Compound & Symmetry & System & Theory & Remark & Volume [A^3/atom] & lab value \\
\hline
BaCaF4 & R-3m, no. 166 & +1.5% isotropic strain within the (11-20) plane & GGA-PBEsol & - & 17 & - \\
Sc5Al2N7 & R-3m, no. 166 & uniaxial strain ε = +1.5% along [11-20] & GGA-PBE & - & 11 & - \\
Nb2TiMoO8 & Cm & - & r²SCAN & not the ground state; doubtful & 13 & - \\
Cs2PbClF6 & Fm-3m, no. 225 & - & PET-MAD-S 1.6 (machine-learned potential) & - & 23 & - \\
cubic barium disilicide & - & - & GGA-PBEsol & - & 25 & BaSi2 (P-3m1): volume 25.20 Å³/atom (diffraction) \\
Zr3P2S3 & P-62m, no. 189 & - & PET-OMAD-S (machine-learned potential) & - & 19 & - \\
BaSnZr2O6 & Pmm2 & - & MACE-MPA-0 (machine-learned potential) & - & 15 & - \\
NbWS4 & P-6m2 & - & vdW-DF-C09 & - & 18 & - \\
europium titanate & Pm-3m, no. 221 & pressurized to 6 GPa & GGA-PBEsol & - & 11 & EuTiO3 (Pm-3m) at ambient pressure: volume 11.91 Å³/atom (diffraction) \\
molybdenum monocarbide & P4/nmm, no. 129 & pressurized to 10 GPa & PET-MAD-S 1.6 (machine-learned potential) & - & 10 & - \\
tungsten trioxide & P-421m, no. 113 & uniaxial strain ε = +0.5% along [110] & r²SCAN & - & 14 & unstrained WO3 (P21/c): volume 13.22 Å³/atom (diffraction) \\
Ba2Pd4PAs3 & P4mm, no. 99 & +1% isotropic strain within the (110) plane & PET-OMat-S (machine-learned potential) & - & 23 & - \\
InGaSeTe & P-6m2, no. 187 & pressurized to 1 GPa & PBE+D3(BJ) & - & 29 & - \\
cesium hexachlorobismuthate(III) & Fm-3m, no. 225 & - & GGA-PBEsol & - & 41 & Cs3BiCl6 (C2/c): volume 36.04 Å³/atom (diffraction) \\
Sr2NbSnO6 & P4/mmm & - & MACE-MPA-0 (machine-learned potential) & - & 14 & - \\
LaNi8Zn3 & I41/amd, no. 141 & - & GGA-PBE & - & 13 & - \\